compound; symmetry; system; functional; remark; result; experimental value
hexagonal ZrSi; P6₃/mmc, hexagonal; -; r2SCAN; doubtful; DOS within ~0.2 eV of EF 0.292 states/eV per atom; -
orthorhombic In₂AlN₃; Cmc2₁, orthorhombic; neutral N vacancy (V_N) (next to 2 Al), 24-atom simulation cell, with respect to the elemental phases; LDA; doubtful: it includes the strain energy of another functional's geometry; formation energy E_f 3.45 eV; -
trigonal B₆N₃As₂P; P31m, trigonal; (101̄0) surface plane, 13.4 Å thick film; PBEsol; -; electron affinity 4.03 eV; -
FeB-type YPt; -; (010) surface plane, 9.0 Å thick film; PBEsol; -; "average distance from each atom to its closest neighbor 2.818 Å; distance between the top and bottom atomic planes of the slab 6.498 Å; shortest interatomic contact 2.805 Å"; -
trigonal MgZn₂O₃; P3m1, trigonal; substitutional N on the O site (N_O) (next to 3 Mg and 1 Zn), doped with 16.7% nitrogen; PBEsol; -; "total magnetic moment per cell 0.919 μB; maximum site-projected spin moment 0.324 μB"; -
rhombohedral Hf₂N₂ClBr; R3m, rhombohedral; -; LDA; -; calculated direct band gap 2.368 eV; -
monoclinic SiP; C2/m, monoclinic; isolated sheet, thickness of 2 layers; rev-vdW-DF2; -; electron affinity 4.30 eV; -
hexagonal ThCu₂H₂; P6/mmm, hexagonal; -; r2SCAN; -; DOS within ~0.4 eV of EF 0.436 states/eV per atom; -
trigonal Ge₃Si; P3m1, trigonal; (112̄0) surface plane, slab thickness 5.9 Å, H-passivated; PET-OMat-S (machine-learned potential); -; surface energy referenced to the bulk and molecular H₂ 0.200 J/m²; -
HfZrO4; I41/a; (110) surface, 5.4 Å film; PET-MAD-S 1.6 (machine-learned potential); -; γ_surf 1.92 J/m²; -
bct Sn; I4/mmm, tetragonal; (100) surface plane, 11.9 Å thick film; PET-OMAD-S (machine-learned potential); doubtful; γ_surf 0.52 J/m²; Sn (I41/amd): mean surface energy 0.673 J/m² (at melting point, in vacuum, zero creep)
TaNbS2Se2; C2/m; -; PBE+D3(BJ); -; "unit cell dimension a 12.49 Å; lattice constant b 3.377 Å; lattice parameter c 5.841 Å; ρ 6.738 g/cm3; average distance from each atom to its closest neighbor 2.508 Å; lattice angle β of the conventional cell 97.03 deg"; -
hexagonal WVSe₄; P6̄m2, hexagonal; neutral vanadium-on-W antisite defect, 24 atoms/cell; LDA; -; "DOS within ~0.4 eV of EF 0.470 states/eV per atom; spin polarization near the Fermi level -12.31 %; total magnetic moment per cell 3.058 μB; maximum site-projected spin moment 0.851 μB"; -
monoclinic Ge₃Sn₂SiN₈; Pm, monoclinic; neutral H interstitial (Hᵢ), 28 atoms/cell; PBEsol; -; largest displacement of a host atom 0.702 Å; -
zinc-blende CdSe; -; -; LDA; -; volume 27.5 Å³ per atom; CdSe (P63mc): volume 28.05 Å³/atom (diffraction)
trigonal MnCo₂; P3̄m1, trigonal; (0001) surface plane, 11.9 Å thick film; PBE; doubtful; DOS within ~0.2 eV of EF 1.659 states/eV per atom; -
tetragonal TiVC₂; P4/mmm, tetragonal; (110) surface plane, 8.4 Å thick film; LDA; -; vacuum work function 4.30 eV; -
monoclinic Mg₄I₅Br₃; Cm, monoclinic; isolated sheet, 1L; r2SCAN+D3(BJ); -; electron affinity 2.40 eV; -
trigonal InGaS₂; P3̄m1, trigonal; isolated sheet, thickness of 2 layers; r2SCAN+rVV10; -; ionisation energy 6.53 eV; -
2H-SiC; -; (101̄0) surface plane, slab thickness 13.3 Å, H-passivated; HSE06@PBE; -; ionisation energy 5.51 eV; -
TiB; Pnma; N substituting for B, 1 in 16; PBE; -; "unit cell dimension a 6.100 Å; lattice constant b 3.028 Å; lattice parameter c 4.558 Å; mean distance between the dopant and its 2 nearest neighbours 1.750 Å; lattice volume change on a per-atom basis -1.248 %"; -
orthorhombic ScB₃N₄; Imm2, orthorhombic; substitutional Si on the B site (Si_B) (site 4 of 4), doped with 8.33% silicon; LDA; doubtful; "total magnetic moment per cell 0.000 μB; maximum site-projected spin moment 0.000 μB"; -
tetragonal NiZnAl₄; I422, tetragonal; -; MACE-MPA-0 (machine-learned potential); -; "C44 35.54 GPa; Poisson's ratio νH in the Hill approximation 0.329; polycrystalline P-wave velocity 6.177 km s⁻¹; S-wave velocity of the polycrystalline material 3.121 km s⁻¹; elastic Debye temperature θD 422.3 K"; -
trigonal HgZn₃Te₄; P3m1, trigonal; -; r2SCAN; -; "unit cell dimension a 4.387 Å; lattice parameter c 14.51 Å"; -